Computed values

When antifluorite Li2Te [Fm-3m] (at 6 GPa) is calculated with DFT-PBE (remark: without LO-TO splitting), the highest-frequency Γ mode without LO–TO splitting is 367 cm^-1. When InAlP2 [P-4m2] is calculated with GW (G₀W₀@PBE), the theoretical lowest direct bandgap is 2.269 eV. Measurements on In0.5Al0.5P (zincblende random alloy, F-43m) find a smallest direct gap of 2.6 eV (film, low-temperature optical absorption). We ran DFT-PBEsol on HfTiN2 [P4/mmm] (+4.5% shear strain between [110] and [001]) and found that its theoretical energy band gap is 0.00 eV. When Al6PAs2Sb3 [P3m1] is calculated with DFT-r2SCAN, the lowest ω_opt(Γ) (< 0 if imaginary) is 38.86 cm^-1. We ran PET-MAD-S 1.6+D3(BJ) (machine-learned potential) on Cd4TeS3 [P-43m] (+1.6% uniaxial strain along [111]) and found that its average volume per atom is 27.3 A^3/atom. When Co2FeCd [Fm-3m] is calculated with DFT-PBE, the mean density of states in a window of roughly ±0.2 eV centred on EF is 0.963 states/eV per atom, the Fermi velocity averaged over the Fermi surface is 2.643 10⁵ m/s, the spin polarization near EF is -60.15 %, the GH is 42.81 GPa, the VRH-averaged elastic modulus E is 117.2 GPa and the stiffness matrix element C11 is 170.3 GPa. We ran GFN1-xTB (tight binding) on Ga5P2As2Sb [Cm] (-4.5% biaxial strain in the (001) plane) and found that its strain energy is 34.59 meV/atom and its avg. in-plane stress (+ = tension) is -5.310 GPa. When GeSe [P6_3mc] is calculated with r2SCAN+rVV10 (remark: doubtful: it includes the strain energy of another functional's geometry), the formation energy per atom is -0.01 eV/atom. When GeSe (Pnma) is measured, the formation enthalpy is -50.3 kJ/mol (298.15 K). We ran DFT-PBE on MoCr2 [Fd-3m] and found that its average volume per atom is 13.2 A^3/atom. When InCu3O2 [P2] (+1.2% axial strain in the [100] direction) is calculated with DFT-PBE, the average volume per atom is 16.2 A^3/atom. We ran PET-OMAD-S (machine-learned potential) on SnIn2Te4 [I-4m2] and found that its lowest ω_opt(Γ) (< 0 if imaginary) is -41.68 cm^-1. When Co2PtNi [P4/mmm] is calculated with SevenNet-l3i5 (machine-learned potential), the lowest ω_opt(Γ) (< 0 if imaginary) is 61.53 cm^-1. When 2H-CuScO2 is calculated with rigid-ion Morse (force field), the average volume per atom is 12.7 A^3/atom. Measurements on it find a volume of 12.79 Å³/atom (250 K, diffraction). When Fe3O4 [F-43m] is calculated with DFT-PBE, the mean density of states in a window of roughly ±0.4 eV centred on EF is 0.681 states/eV per atom, the spin polarization near EF is -50.59 % and the maximum local spin moment is 3.887 Bohr magnetons. Experiment gives Fe3O4 (Fd-3m) an ordered moment of 4 μB (powder, for Fe, 298 K, A (tetrahedral) site, room temperature uncertain). When Hf2Si3C4Ge [R3m] is calculated with DFT-r2SCAN (remark: doubtful: it includes the strain energy of another functional's geometry), the formation energy per atom is -0.13 eV/atom. We ran DFT-PBE on Sr3CrN3 [P6_3/m] (at 2.5 GPa) and found that its mean density of states in a window of roughly ±0.4 eV centred on EF is 0.286 states/eV per atom. When karrooite (MgTi2O5) [Cmcm] (+2% biaxial strain in the (001) plane) is calculated with DFT-PBE, the theoretical energy band gap is 2.68 eV. Measurements on unstrained MgTi2O5 (pseudobrookite, Cmcm) find a band gap of 3.4 eV. We ran optB88-vdW on B6N5P [R32] (at 4 GPa) and found that its harmonic average of the effective mass of holes over crystal directions is 0.461 m_e. When RbCoAs3O9 [P1] is calculated with PBE+U, the lattice constant a is 7.074 Å, the b-axis lattice constant is 7.078 Å and the c-axis lattice parameter is 10.37 Å. When Mg2SnSiO6 [R3] is calculated with DFT-PBE (remark: doubtful), the harmonic average of the effective mass of holes over crystal directions is 2.125 m_e. We ran revPBE+D3(BJ) on AlN (-0.75% equibiaxial strain in (0001)) and found that its strain energy is 1.740 meV/atom and its avg. in-plane stress (+ = tension) is -3.562 GPa. When Cr2MoO9 [Cmmm] is calculated with PET-OMat-S (machine-learned potential), the GH is 68.22 GPa and the VRH-averaged elastic modulus E is 167.2 GPa. When beta-ZrNCl (-3% equibiaxial strain in (0001)) is calculated with DFT (LDA), the average volume per atom is 15.9 A^3/atom. When unstrained ZrNCl (R-3m) is measured, the volume is 17.29 Å³/atom (diffraction). We ran DFT-PBEsol on SiGe [Pmma] (-2% equibiaxial strain in (100)) and found that its strain energy is 10.38 meV/atom. When NiAs-type MnSe (+1% equibiaxial strain in (0001)) is calculated with DFT (LDA) (remark: without LO-TO splitting), the highest-frequency Γ mode without LO–TO splitting is 196 cm^-1. We ran DFT-PBE on Pd4GeSi3 [Pm] (-2% equibiaxial strain in (010)) and found that its mean density of states in a window of roughly ±0.2 eV centred on EF is 0.242 states/eV per atom, its strain energy is 5.271 meV/atom and its avg. in-plane stress (+ = tension) is -2.998 GPa. We ran DFT (LDA) on TiNi5 [F-43m] and found that its lowest ω_opt(Γ) (< 0 if imaginary) is 70.74 cm^-1. We ran DFT-r2SCAN on CSi3 [P3m1] (+1.2% equibiaxial strain in (0001)) and found that its perpendicular strain ε⊥ along the (0001) normal is -0.421 %. We ran DFT (LDA) on ZnO [P4_2/mnm] (remark: doubtful) and found that its average electronic part of the relative permittivity is 5.063 and its directionally averaged long-wavelength refractive index is 2.250. When ZnO (P63mc) is measured, the refractive index is 2.01 (approximate). When ZnO (wurtzite, P63mc) is measured, the electronic permittivity is 3.72 (low temperature). We ran DFT-PBEsol on Y2Sc2AlN5 [Cm] (-2.4% axial strain in the [100] direction) and found that its lattice constant a is 9.880 Å, its b-axis lattice constant is 4.640 Å, its c-axis lattice parameter is 7.108 Å, its volumetric mass density is 5.064 g/cm³, its average nearest-neighbour interatomic distance is 2.124 Å and its minimum distance from Al to its nearest neighbors is 1.998 Å. When HfZr2TaSi4 [Pmm2] is calculated with PET-OMat-S (machine-learned potential), the average volume per atom is 17.5 A^3/atom. We ran AM05 on Mg3ZnGe2O8 [R-3m] (remark: doubtful) and found that its harmonic average of the effective mass of holes over crystal directions is 1.350 m_e.